Computed values

1. Mg<sub>2</sub>SCl<sub>2</sub> (space group P-3m1): r2SCAN+D3(BJ) (remark: doubtful: two programs disagree under rev-vdW-DF2) lattice thermal conductivity along the c axis at 300 K 1.463 W/(m K)
2. Ga<sub>2</sub>Al<sub>2</sub>PSb<sub>3</sub> (space group P3m1): GGA-PBEsol (remark: doubtful) lattice thermal conductivity along the c axis at 300 K 10.96 W/(m K)
3. MoTe2 (space group P63mc): rVV10 (remark: doubtful: the k-mesh, or the interpolation on it, may be too coarse) lattice thermal conductivity along the c axis at 300 K 1.151 W/(m K) [measured: MoTe2 (P63/mmc): thermal conductivity = 2.5 W/(m K) (single crystal, along c, 300 K, TDTR)]
4. Mg2HgZn3Se6 (space group P3m1): r²SCAN (remark: doubtful) lattice thermal conductivity along the c axis at 300 K 0.809 W/(m K)
5. ferroelectric LiTaO<sub>3</sub>, +1.5% uniaxial strain along [0001]: GGA-PBEsol (remark: doubtful) lattice thermal conductivity along the c axis at 300 K 7.316 W/(m K) [measured: unstrained LiTaO3 (R3c): thermal conductivity = 4.2 W/(m K) (single crystal)]
6. Au<sub>2</sub>ZnGeTe<sub>4</sub> (space group I-4): GGA-PBEsol (remark: doubtful) lattice thermal conductivity along the c axis at 300 K 0.735 W/(m K)
7. Ga<sub>2</sub>Al<sub>5</sub>As<sub>5</sub>Sb<sub>2</sub> (space group R3m): r²SCAN (remark: doubtful) lattice thermal conductivity along the c axis at 300 K 16.09 W/(m K)
8. KLiMgSe<sub>2</sub> (space group I-4m2): r²SCAN lattice thermal conductivity along the c axis at 300 K 0.697 W/(m K)
9. CuGeAsS (space group R3m): GGA-PBEsol (remark: doubtful) lattice thermal conductivity along the c axis at 300 K 15.64 W/(m K)
10. ZnCdTe2 (space group P-4m2): r²SCAN (remark: doubtful: two programs disagree under PBEsol) lattice thermal conductivity along the c axis at 300 K 5.645 W/(m K) [measured: Cd0.5Zn0.5Te (alloy, F-43m): thermal conductivity = 2.473 W/(m K) (295 K, photopyroelectric diffusivity and effusivity)]
11. GaAl2BN4 (space group I-42m): GGA-PBEsol (remark: doubtful: two programs disagree under PBEsol) lattice thermal conductivity along the c axis at 300 K 67.11 W/(m K)
12. ZnSiN<sub>2</sub> (space group R-3m), +2.4% uniaxial strain along [0001]: GGA-PBEsol (remark: doubtful) lattice thermal conductivity along the c axis at 300 K 3.192 W/(m K)